| compound | space group | method | result | measured |
|---|---|---|---|---|
| K3SbO4 | Pmn21 | DD-r2SCANH with spin-orbit coupling | difference between the lowest direct and fundamental band gaps (E_dir − Eg) in DD-r2SCANH 0.01 eV | - |
| ZnCdNCl | Pnma | r²SCAN | formation enthalpy -0.5 eV per atom | - |
| Cs2Fe2O3Se | R-3c | r²SCAN | total magnetic moment per atom 0.0 μB/atom | - |
| HgBaSe2 | Pmc21 | r2SCAN+rVV10 | calculated energy band gap 1.2 eV | band gap 1.56 eV (optical diffuse reflectance spectroscopy) |
| scheelite-type sodium periodate | - | r2SCAN+rVV10 | formation enthalpy -0.7 eV per atom | formation enthalpy -429.3 kJ/mol (298.15 K) |
| NbHf2B4N | P63/mmc | r²SCAN | total magnetic moment per atom 0.0 μB/atom | - |
| Sn3Lu4O12 | P-1 | r²SCAN | total magnetic moment per atom 0.0 μB/atom | - |
| Ni2Mn2FeF10 | P42/mnm | r2SCAN+U | atomic volume 12 Å^3/atom | - |